First-principles data

At the DFT-r2SCAN level, ordered Ba₀.₅Sr₀.₅O (space group R3̄m) shows a volume of 19.2 Å³ per atom. At the DFT-r2SCAN level, Ag2ThN2 (space group P-3) (at 6 GPa) shows a volume of 15.1 Å³ per atom. According to DFT (LDA), the indium gallium phosphide InGa₂P₃ (space group P3m1) has a volume of 21.4 Å³ per atom. At the SevenNet-0 (machine-learned potential) level, ordered Hf₀.₅Zr₀.₅GeO₄ (space group I4̄) (-2% equibiaxial strain in (001)) shows a volume of 10.5 Å³ per atom. According to WC, Al₄PN₃ (space group P4̄3m) has a volume of 12.7 Å³ per atom. In the lab, unstrained Sr2CuO3 (Immm) shows a volume of 14.54 Å³/atom (diffraction). According to DFT-PBEsol, the strontium copper oxide Sr₂CuO₃ (space group Immm) (-0.75% uniaxial strain parallel to [010]) has a volume of 14.2 Å³ per atom. At the DFT-r2SCAN level, CdPb₃S₂Te₂ (space group Cmm2) shows a volume of 29.7 Å³ per atom. When unstrained SiO2 (P3221) is measured, the volume is 12.55 Å³/atom (diffraction). At the PET-MAD-S 1.6 (machine-learned potential) level, α-quartz SiO₂ (space group P3₂21) (-1.5% equibiaxial strain in (112̄0)) shows a volume of 12.3 Å³ per atom. According to PET-MAD-S 1.6 (machine-learned potential), intermetallic Zr₃Cu₂Zn (space group Fd3̄m) has a volume of 17.4 Å³ per atom. At the DFT-PBE level, In₂AlP₂As (space group Imm2) (-2% uniaxial strain parallel to [010]) shows a volume of 25.3 Å³ per atom. At the DFT-PBE level, the hafnium sulfide HfS₂ (space group Pca2₁) shows a volume of 19.8 Å³ per atom. At the DFT-PBEsol level, SnSi7C8 (space group P3m1) shows a volume of 11.0 Å³ per atom.